We ran r2SCAN+U on Fe2 O6 Sr1 Y1 (space group Pmn2₁, orthorhombic) and found that its V_zz(Sr) is 4.28 ×10²¹ V/m², its η of the EFG at Sr is 1, its Sr quadrupolar coupling constant C_Q (absolute value) is 31.6 MHz, its frequency of the uppermost Sr NQR line is 4.81 MHz, its V_zz(Y) is -5.90 ×10²¹ V/m² and its η of the EFG at Y is 0.19.

When FrRb(O2)2 (space group C2/m) is calculated with DFT-r2SCAN, the average net Bader charge per Fr atom is 0.90 e, the average net Bader charge per Rb atom is 0.89 e and the average net Bader charge per O atom is -0.45 e.

We ran r2SCAN+rVV10 on Cs1 Mn1 S3 Y1 (space group Cmcm, orthorhombic) and found that its CBM effective mass is 2.50 m_e.

When scheelite strontium tungstate (space group I4₁/a, tetragonal) is calculated with DFT-r2SCAN, the band gap pressure coefficient is -3.3 meV/GPa, the computed band gap volume deformation potential is 0.24 eV, the computed V(∂E_g^dir/∂V) is 0.24 eV and the bulk modulus is 73.1 GPa. Experiment gives it a pressure slope of the gap of 3.7 meV/GPa (scheelite, direct gap) and a bulk modulus of 63 GPa (scheelite, powder, ADXRD in diamond-anvil cell).

When As2 Nb1 Si2 V1 (space group P4mm, tetragonal) is calculated with DFT-r2SCAN, the V quadrupolar coupling constant C_Q (absolute value) is 5.73 MHz, the frequency of the uppermost V NQR line is 1.23 MHz, the V_zz(Si) is -3.63 ×10²¹ V/m² and the η of the EFG at Si is 0.05.

We ran DFT-r2SCAN on Al2 As3 K3 O12 (space group Pna2₁, orthorhombic) and found that its ΔH_f is -2.11 eV atom⁻¹.

When Cu2 Se1 Si1 Te2 (space group Cmc2₁, orthorhombic) is calculated with DFT-r2SCAN, the density-of-states mass of conduction electrons is 1.2 m_e, the effective conduction band density of states (300 K) is 3.3e+19 cm⁻³, the energy separation between the two lowest conduction bands is 0.39 eV, the effective mass of a hole (m*_h) is 0.63 m_e, the hole DOS effective mass is 0.96 m_e and the effective density of states in the valence band at 300 K is 2.4e+19 cm⁻³.

When Hf3V8In (space group R3m) is calculated with DFT-r2SCAN, the shear modulus is 47.5 GPa, the modulus of elasticity in tension is 125 GPa, the Poisson's ratio σ is 0.31, the mass density is 8.81 g/cm³, the bulk modulus is 112 GPa and the universal anisotropy index A^U is 0.03.